tetragonal Fe7Co4Pt3 (P4/mmm) / PBEsol / net spin moment 2.01 μB/atom
monoclinic Lu2NiVO6 (P2_1/c) / r²SCAN / net spin moment 0.30 μB/atom
hexagonal CuIn2SnO6 (P-6m2), +1% biaxial strain in the (0001) plane / r²SCAN / net spin moment 0.12 μB/atom
MnCrS2Br2, sheet, on the lattice of CoCrS2Br2 / r²SCAN / net spin moment 1.17 μB/atom
hexagonal Co2Au (P6_3/mmc), at 6 GPa / r²SCAN / net spin moment 1.26 μB/atom
orthorhombic Ta2VRu3Si3 (Amm2) / optB88-vdW / net spin moment 0.04 μB/atom
tetragonal LaMn2Si2 (I4/mmm), -3% biaxial strain in the (001) plane / revPBE / net spin moment 0.66 μB/atom; vs lab value: LaMn2Si2 (I4/mmm): net moment = 0.688 μB/atom (give or take 0.08, the ferromagnetic component of a canted order, at 3 K, by neutron diffraction, on a powder)
EuGe2 (P6/mmm) / LDA / net spin moment 2.28 μB/atom
rhombohedral LiFe2Co3O8 (R3m) / PBE+U / net spin moment 0.00 μB/atom
rhombohedral MgCr3O7 (R-3) / PBE+U / net spin moment 0.55 μB/atom
double perovskite Y2NiRuO6 / PBE+U / net spin moment 0.00 μB/atom
monoclinic Fe2PtNi (P2/m) / PBEsol / net spin moment 1.61 μB/atom
tetragonal Ni7Au (P4/mmm), -3% biaxial strain in the (001) plane / PBE / net spin moment 0.50 μB/atom
cubic K2MoCl6 (Fm-3m), +1.5% biaxial strain in the (111) plane / PBEsol / net spin moment 0.22 μB/atom
monoclinic Zr2VN3 (C2/m) / PBEsol / net spin moment 0.00 μB/atom
monoclinic CuNiAsO4 (P2_1/c) / PBE+U / net spin moment 0.29 μB/atom
Y2Fe3GeSi (Pmma) / PBE / net spin moment 0.61 μB/atom
trigonal VSiCSn (P3m1) / rev-vdW-DF2 / net spin moment 0.78 μB/atom
tetragonal ScFeBC (P4mm) / LDA / net spin moment 0.35 μB/atom
V2TaNbO8 (Immm) / PBEsol / net spin moment 0.32 μB/atom
rhombohedral Sr3CdIrO6 (R-3c), +1.6% biaxial strain in the (0001) plane / LDA / net spin moment 0.08 μB/atom
rhombohedral MnBi2Se2Te2 (R3m), +2% biaxial strain in the (0001) plane / rev-vdW-DF2 / net spin moment 0.71 μB/atom
cubic Y2CoTiO6 (Fm-3m), on the lattice of La2CoTiO6 / HSE06 (remark: doubtful: the run may have ended in a false, metastable or unconverged electronic or spin state) / net spin moment 0.10 μB/atom
rhombohedral CdCuO2 (R3m), -0.5% uniaxial strain along [0001] / WC / net spin moment 0.00 μB/atom